{"formula": "monoclinic GaAlO3", "sg": "No. 8", "xc": "MACE-MPA-0 (machine-learned potential)", "atomic volume [Å^3/atom]": 10.3}
{"formula": "orthorhombic ZnGeAsP", "sg": "No. 24", "xc": "DFT-PBE", "atomic volume [Å^3/atom]": 22.0}
{"formula": "trigonal Hg3SeTe2", "sg": "No. 156", "xc": "Stillinger-Weber (force field)", "atomic volume [Å^3/atom]": 31.8}
{"formula": "monoclinic TaMoO4", "sg": "No. 14", "xc": "DFT-PBE", "atomic volume [Å^3/atom]": 11.0}
{"formula": "rhombohedral LiBiO3 (lithium bismuthate)", "sg": "No. 148", "xc": "DFT (r2SCAN)", "atomic volume [Å^3/atom]": 12.4}
{"formula": "tetragonal SnSi5", "sg": "No. 119", "xc": "DFT-PBEsol", "atomic volume [Å^3/atom]": 22.1}
{"formula": "monoclinic In4Ga2P3As3", "sg": "No. 8", "xc": "PET-MAD-S 1.6 (machine-learned potential)", "atomic volume [Å^3/atom]": 25.1}
{"formula": "monoclinic gallia", "xc": "DFT-PBEsol", "atomic volume [Å^3/atom]": 10.6, "measured": "volume = 10.44 Å³/atom (273 K, diffraction)"}
{"formula": "rhombohedral SnBiSbTe4", "sg": "No. 160", "xc": "rev-vdW-DF2", "atomic volume [Å^3/atom]": 33.4}
{"formula": "rock-salt calcium sulphide", "sg": "No. 225", "xc": "PET-MAD-S 1.6+D3(BJ) (machine-learned potential)", "atomic volume [Å^3/atom]": 22.8, "measured": "volume = 23.03 Å³/atom (diffraction)"}
{"formula": "tetragonal ZrSnGeSiO8", "sg": "No. 82", "xc": "rigid-ion Morse (force field)", "atomic volume [Å^3/atom]": 10.3}
{"formula": "hexagonal SrAlSn", "sg": "No. 194", "xc": "PET-MAD-S 1.6 (machine-learned potential)", "atomic volume [Å^3/atom]": 29.0}
{"formula": "tetragonal Si2SnGe", "sg": "No. 115", "xc": "PW91", "atomic volume [Å^3/atom]": 24.9}
{"formula": "SrCaF4", "sg": "P4/mmm", "xc": "DFT-PBEsol", "atomic volume [Å^3/atom]": 14.6}
{"formula": "hcp Cu", "sg": "P63/mmc", "xc": "DFT-PBEsol", "atomic volume [Å^3/atom]": 11.3, "measured": "Cu (Fm-3m): volume = 11.81 Å³/atom (diffraction)"}
{"formula": "orthorhombic In4Al2B2SbAs7", "sg": "No. 38", "xc": "MACE-MPA-0 (machine-learned potential)", "atomic volume [Å^3/atom]": 24.5}